PBE+D3 predicts that D022 TaAl3 [I4/mmm] has an energy of formation of -0.34 eV per atom. Experiment gives it a formation enthalpy of -26.1 kcal/mol, or -0.283 eV/atom (298 K).

r2SCANh gives PrPt [Pnma] an energy of formation of -1.27 eV per atom. Experiment gives PrPt (Cmcm) a formation enthalpy of -206.9 kJ/mol (298 K, high temperature calorimetry).

LAK gives GdAg<sub>2</sub> [I4/mmm, No. 139] a lattice constant a of 3.831 Å and a lattice constant c of 9.672 Å. Measurements on it find a = 3.728, c = 9.296 Å (MoSi2 type, X-ray diffraction).

PBE0 gives rhodium silicide [P2<sub>1</sub>/c, No. 14] a lattice constant a of 4.571 Å, a lattice constant b of 4.541 Å, a lattice constant c of 5.521 Å and a cell angle β of 115.50 degrees. Experiment gives it a = 4.589, b = 4.573, c = 5.524 Å (powder, on the paper's own axes).

AM05 predicts that rock-salt cesium fluoride [Fm-3m, No. 225] has a volume of 27.7 Å³ per atom. In the lab, it shows a volume of 27.11 Å³/atom (diffraction).

optB88-vdW predicts that ThCr2Si2-type BaPd2As2 [I4/mmm] has an energy of formation of -0.78 eV per atom.

PBEsol+U predicts that perovskite potassium cobalt trifluoride [Pm-3m, No. 221] (remark: of the electrons alone, at long wavelengths, on the crystal relaxed again in that) has a refractive index of 1.59 and a birefringence of 0.00217. As measured, it has a refractive index of 1.475 (at 589 nm).

PBE+D3 gives Heusler Ni<sub>2</sub>HfAl a volume of 13.7 Å³ per atom.

MS2 predicts that stannite copper cadmium tin selenide has a lattice constant a of 5.836 Å and a lattice constant c of 11.482 Å. As measured, it has a = 5.825, c = 11.389 Å (295 K, powder XRD).

DFT-PBE predicts that manganese metasilicate [P2<sub>1</sub>/c, No. 14] has an isotropic shear modulus of 31.7 GPa, an isotropic Young's modulus of 79.4 GPa, an isotropic Poisson's ratio of 0.254, an elastic constant C11 of 71.8 GPa, an elastic constant C12 of 19.4 GPa and an elastic constant C13 of 51.1 GPa.

DFT-PBE predicts that Yb<sub>2</sub>CdS<sub>4</sub> [Fd-3m, No. 227] has a lattice constant a of 11.205 Å. In experiments on it, a = 11.068 Å (spinel).

G₀W₀@r2SCAN gives CaI2 [P-3m1] (on the r2SCAN+rVV10 structure) a calculated least direct gap of 6.67 eV.